First-principles data

formula & symmetry & case & functional & remark & result & lab value \\
\hline
In2GaAlP2As2 & Pm, no. 6 & +1.2% (010) biaxial strain & SevenNet-0 (machine-learned potential) & - & volume 25.2 Å³/atom & - \\
A15 Nb3Pt & Pm-3n, no. 223 & external pressure of 4 GPa & WC & - & computed band gap 0.00 eV & Nb3Pt (A15, Pm-3n) at ambient pressure: band gap 0 eV (a metal, no gap) \\
Pb2SbNbTe6 & P-3m1, no. 164 & - & PBE & doubtful: it includes the strain energy of another functional's geometry & formation energy 0.00 eV/atom & - \\
Zr2Al & I4/mcm & -1% biaxial strain in the (001) plane & r2SCAN & - & density of states within about 0.2 eV of the Fermi level 0.949 states/eV per atom; energy relative to the unstrained cell 1.776 meV/atom; mean in-plane stress, positive in tension -1.579 GPa & - \\
zinc-blende SiGe & - & - & PBE & - & volume 22.4 Å³/atom & - \\
geikielite (MgTiO3) & R-3 & -2% biaxial strain in the (0001) plane & PBE & - & lattice constant a 4.994 Å; lattice constant c 14.21 Å; density 3.901 g/cm³; mean distance to the nearest neighbour 1.896 Å; shortest distance from Ti to its first shell of neighbours 1.860 Å; longest distance from Ti to its first shell of neighbours 1.860 Å & unstrained MgTiO3 (geikielite, R-3): a = 5.054, c = 13.905 Å (powder, 298 K, after cooling from 890 C, X-ray diffraction); unstrained MgTiO3 (rhombohedral, R-3): density 3.84 g/cm³ \\
silver indium selenide (AgInSe2) & I41/amd, no. 141 & - & PET-MAD-S 1.6 (machine-learned potential) & - & volume 22.6 Å³/atom & AgInSe2 (I-42d): volume 27.00 Å³/atom (diffraction) \\
Ga4SeS3 & P3m1 & +1.6% biaxial strain in the (0001) plane, other dimensions held & PBE+D3 & - & hole mass (harmonic mean over directions) 0.324 m_e & - \\
mercurous sulfate (Hg2SO4) & P2/c, no. 13 & - & rev-vdW-DF2 & - & volume 17.0 Å³/atom & volume 16.61 Å³/atom (diffraction) \\
CdPbS2 & P-4m2, no. 115 & using the CdHgS2 cell parameters & LDA & - & lowest optical phonon at the zone centre (negative if imaginary) -60.06 cm⁻¹ & - \\
TiTaNbCo9 & Amm2, no. 38 & - & PET-OMat-S (machine-learned potential) & - & lowest optical phonon at the zone centre (negative if imaginary) 99.14 cm⁻¹ & - \\
rutile magnesium fluoride & P42/mnm, no. 136 & - & PBEsol & - & elastic constant C33 197.6 GPa; elastic constant C44 51.95 GPa; Poisson's ratio (Hill average) 0.283; longitudinal speed of sound in a polycrystal 7.299 km/s; transverse speed of sound in a polycrystal 4.016 km/s; elastic Debye temperature 599.4 K & C33 201 GPa (single crystal), C44 55.2 GPa (single crystal, 298 K, ultrasonic pulse), Poisson's ratio 0.269, longitudinal speed of sound 7.41 km/s (rutile, polycrystal, 298 K, ultrasonic pulse), transverse speed of sound 4.164 km/s (rutile, polycrystal, 298 K, ultrasonic pulse), Debye temperature 602 K (rutile type, derived from elastic constants) \\
famatinite-type Ga3AlAs4 & - & - & MACE-MPA-0 (machine-learned potential) & without LO-TO splitting & highest zone-center phonon frequency 329 cm-1 & - \\
2H-silicon carbide & P63mc, no. 186 & - & PBE & - & lowest optical phonon at the zone centre (negative if imaginary) 265.9 cm⁻¹ & - \\
Cd2HgZnTe4 & P3m1 & P3m1 order with 40% unlike pairs & SevenNet-l3i5 (machine-learned potential) & - & volume 34.9 Å³/atom & - \\
rhombohedral RbGeI3 & R3m & -1.5% biaxial strain in the (10-10) plane & PBEsol & doubtful: the k-mesh, or the interpolation on it, may be too coarse & energy relative to the unstrained cell 1.887 meV/atom & - \\